Computed values

Within PET-OMAD-S (machine-learned potential), ordered In$_2$CTe$_{0.5}$Se$_{0.5}$ [R3m, No. 160] is found to have a volume of 23.1 Å^3/atom.
ordered Li$_3$P$_{0.5}$As$_{0.5}$ [P$\bar{6}$m2, No. 187] (+1.5% equibiaxial strain in (10$\bar{1}$0)) was studied in PBE, where its lattice parameter c equals 7.817 Å, its mass per unit volume equals 1.923 g/cc, its average nearest-neighbour interatomic distance equals 2.525 Å, its shortest As–neighbor distance in the first coordination shell equals 2.490 Å, its maximum distance from As to its first-shell neighbors equals 2.852 Å and its strain perpendicular to the (10$\bar{1}$0) plane equals -0.402 %.
When TaC (rock salt, Fm-3m) is measured, the bulk modulus is 283 GPa (single crystal, from measured single-crystal elastic constants). Within PBE, zinc blende tantalum carbide is found to have an incompressibility of 228 GPa.
Within PBE, a sheet of bismuth(III) sulfide (Bi$_2$S$_3$) is found to have an ionisation energy of 6.47 eV.
Within r²SCAN, Ge5Si3 [P3m1] (+2.4% biaxial strain in the (0001) plane, other dimensions held) is found to have an energy relative to the unstrained structure of 15.15 meV per atom and a mean in-plane normal stress in the tension-positive convention of 4.590 GPa.
cubic rubidium nickel fluoride (at the lattice parameters of KNiF$_3$) was studied in SevenNet-l3i5 (machine-learned potential), where its max. Γ phonon freq. (computed cell) equals 480.4 1/cm.
Within WC, a sheet of SnSiCS is found to have a calculated lowest direct bandgap of 1.089 eV.
Within optB86b-vdW, SnAl$_7$ [P4/mmm, No. 123] is found to have a formation energy per atom of 0.07 eV/atom.
Within GFN1-xTB (tight binding), ordered In$_{0.5}$Ga$_{0.5}$N [P3m1, No. 156] (ordered, space group P3m1, 38% unlike pairs) is found to have an E$_{rel}$ (reference: P3m1 ordering, 25% unlike pairs) of -2.305 meV per atom.
Within MACE-MPA-0 (machine-learned potential), BiRuO$_3$ [R3m, No. 160] is found to have an elastic stiffness coefficient c$_{44}$ of 45.20 GPa, a Poisson's ratio ν$_H$ in the Hill approximation of 0.338, an isotropic aggregate V$_P$ of 4.445 km/s, a v$_t$ (polycrystal) of 2.200 km/s and an elastic Debye temperature θ$_D$ of 309.0 K.
Within PET-MAD-S 1.6 (machine-learned potential), In$_2$GaNSb$_2$ [P3m1, No. 156] is found to have an isotropic shear modulus μ (Hill approximation) of 21.78 GPa, a VRH Young's modulus of 57.98 GPa, an elastic stiffness coefficient c$_{11}$ of 82.00 GPa, an elastic stiffness coefficient c$_{12}$ of 41.43 GPa, an elastic stiffness coefficient c$_{13}$ of 39.86 GPa and an elastic stiffness coefficient c$_{33}$ of 112.0 GPa.
Within PBEsol, ordered In$_{0.5}$Al$_{0.5}$As$_{0.5}$Sb$_{0.5}$ [Pmm2, No. 25] (+1.2% [001] uniaxial strain) is found to have an energy relative to the unstrained structure of 0.622 meV per atom and a tension-positive uniaxial stress of 0.602 GPa.
Pt$_5$NiGe$_2$Si$_2$ [Cm, No. 8] was studied in LDA, where its shortest Ni–neighbor distance in the first coordination shell equals 2.417 Å and its maximum distance from Ni to its first-shell neighbors equals 2.715 Å.
LiZn7 [P-6m2] was studied in r²SCAN, where its electronic density of states near the Fermi level (within about 0.2 eV) equals 0.171 states/eV per atom.
Within PBEsol, a sheet of SnTe$_5$ is found to have a formation energy per atom of 0.13 eV/atom.
When HfO2 (P21/c) at ambient pressure is measured, the volume is 11.53 Å³/atom (diffraction). HfO2 [P42/nmc] (at 2.5 GPa) was studied in PET-OMAD-S (machine-learned potential), where its volume equals 10.7 Å^3/atom.
A sheet of HfTe$_2$I$_2$ was studied in HSE06@PBE, where its conduction band minimum below the vacuum level equals 3.78 eV.
SiGe9 [R3m] was studied in SevenNet-0 (machine-learned potential), where its formation energy per atom equals 0.00 eV/atom.
BiScSTe$_2$ [R3m, No. 160] was studied in LDA (remark: without LO-TO splitting), where its maximum zone-center phonon frequency (no LO-TO splitting) equals 246 1/cm.
Within PBEsol, NbW$_6$MoPt$_4$ [Pm, No. 6] (-1% equibiaxial strain in (010)) is found to have a maximum distance from Pt to its first-shell neighbors of 2.994 Å and a strain perpendicular to the (010) plane of 0.793 %.
Within PBEsol, a sheet of MoSeTe (remark: doubtful) is found to have a conduction band minimum below the vacuum level of 4.06 eV.
Within PBEsol, Si$_5$CGe$_4$ [R3m, No. 160] (+1% equibiaxial strain in (0001)) is found to have a strain perpendicular to the (0001) plane of -0.391 %.
hafnium silicate (HfSiO$_4$) [C2, No. 5] was studied in PBE0, where its calculated lowest direct bandgap equals 6.946 eV.
GaAl$_5$P$_3$As$_3$ [P3m1, No. 156] (at p = 4 GPa) was studied in r²SCAN, where its volume change equals -4.356 %.
Sn$_2$NCl [R$\bar{3}$m, No. 166] was studied in LDA (remark: without LO-TO splitting), where its maximum zone-center phonon frequency (no LO-TO splitting) equals 279 1/cm.
Within PBEsol, CdIn$_2$HfO$_6$ [P$\bar{6}$m2, No. 187] is found to have a volume of 13.8 Å^3/atom.
ordered Ta$_{0.5}$Nb$_{0.5}$N [Imm2, No. 44] was studied in LDA, where its electron effective mass m* equals 0.45 m_0.
Experiment gives NaCoF3 (Pnma) an ordered moment of 3.4 μB (for Co, 4.2 K). Within PBE+U, NaCoF$_3$ [Pnma, No. 62] is found to have a largest on-site spin moment of 2.770 Bohr magnetons.
lead tin fluoride (PbSnF$_4$) [C222$_1$, No. 20] (-1% equibiaxial strain in (010)) was studied in PET-OMAD-S (machine-learned potential), where its volume equals 17.2 Å^3/atom.
In experiments on AlAs (F-43m), the shear modulus is 44 GPa and the Young's modulus is 116 GPa. In experiments on AlAs (zincblende, F-43m), the Poisson's ratio is 0.3. Within GFN1-xTB (tight binding), rock salt aluminum arsenide is found to have an isotropic shear modulus μ (Hill approximation) of 37.22 GPa, a VRH Young's modulus of 98.27 GPa, an elastic stiffness coefficient c$_{11}$ of 208.2 GPa, an elastic stiffness coefficient c$_{12}$ of 32.52 GPa, an elastic stiffness coefficient c$_{44}$ of 19.12 GPa and a Poisson's ratio ν$_H$ in the Hill approximation of 0.320.
NaCu3O2 [R-3m] was studied in PBEsol (remark: doubtful), where its mean Na-site bond distance (CN = 2) equals 2.200 Å.
rock salt sodium bromide [Fm$\bar{3}$m, No. 225] was studied in LDA+SOC, where its electron effective mass m* equals 0.30 m_0.